| Formula | Symmetry | Case | Theory | Result | observed |
|---|---|---|---|---|---|
| TiZrSe$_4$ | P$\bar{4}$m2, No. 115 | at 1.5 GPa | PBEsol | volume 21.6 Å³ per atom | TiZrSe4 (P2/m) at ambient pressure: volume 23.13 Å³/atom (diffraction) |
| magnesia | Fm$\bar{3}$m, No. 225 | +3% biaxial strain in the (001) plane, other dimensions held | CHGNet 0.3.0 (machine-learned potential) | energy relative to the unstrained cell 15.47 meV/atom; mean in-plane stress, positive in tension 8.142 GPa | - |
| Sn3GeSi2N8 | Imm2 | - | PET-OMAD-S (machine-learned potential) | shear modulus (Hill average) 139.2 GPa; Young's modulus (Hill average) 341.7 GPa | - |
| rhodochrosite (manganese(II) carbonate) | - | - | PBEsol | mean electron mass 1.42 electron masses | - |
| Ca$_4$PVS$_8$ | C2/m, No. 12 | - | PBE | mean distance from the V site to its 6 nearest neighbours 2.359 Å | - |
| WNi2Al | Fm-3m | - | r2SCAN | volume 12.6 Å³ per atom | - |
| Sn$_5$S$_3$Se$_7$ | Cm, No. 8 | - | PBE+D3(BJ) | lattice constant a 22.93 Å; lattice constant b 3.785 Å; lattice constant c 8.868 Å; density 5.593 g/cm³; mean distance to the nearest neighbour 2.652 Å; β of the conventional cell 106.5 ° | - |
| In$_2$B$_4$N$_3$P$_3$ | Amm2, No. 38 | at 8 GPa | PET-OMAD-S+D3(BJ) (machine-learned potential) | volume 12.3 Å³ per atom | - |
| zirconium(IV) selenide | I$\bar{4}$2d, No. 122 | - | PBE | density 3.870 g/cm³; mean distance to the nearest neighbour 2.544 Å; lattice constant a 6.226 Å; lattice constant c 11.03 Å; mean distance from the Zr site to its 4 nearest neighbours 2.544 Å | ZrSe2 (hexagonal, P-3m1): density 5.48 g/cm³ |
| WHfO$_5$ | Pm, No. 6 | +2.4% uniaxial strain along [001] | r2SCAN | energy relative to the unstrained cell 2.129 meV/atom; uniaxial stress, positive in tension 2.045 GPa | - |
| RuNi2Ga | Fm-3m | at 4 GPa | PBE | density of states within about 0.2 eV of the Fermi level 1.411 states/eV per atom; mean Fermi velocity 1.602 10⁵ m/s; spin polarisation near the Fermi level -45.36 %; largest spin moment on one atom 0.619 μB | - |
| WBaSb$_2$ | I4/mmm, No. 139 | - | revTPSS | density of states within about 0.2 eV of the Fermi level 0.461 states/eV per atom | - |
| MgPbSSe | Pmm2, No. 25 | - | PET-OMAD-S (machine-learned potential) | lowest optical phonon at the zone centre (negative if imaginary) 68.84 cm⁻¹ | - |
| TiZrMg$_2$O$_6$ | P4/mmm, No. 123 | - | PBEsol | density 3.847 g/cm³; mean distance to the nearest neighbour 2.101 Å; lattice constant a 5.555 Å; lattice constant c 3.968 Å; mean distance from the Mg site to its 12 nearest neighbours 2.788 Å | - |
| NbMo$_2$N$_3$ | P$\bar{6}$, No. 174 | - | LDA+SOC | density of states within about 0.2 eV of the Fermi level 0.800 states/eV per atom | - |
| GaAl$_3$N$_4$ | Pm$\bar{3}$m, No. 221 | +0.75% biaxial strain in the (001) plane | LAK | volume 8.7 Å³ per atom | - |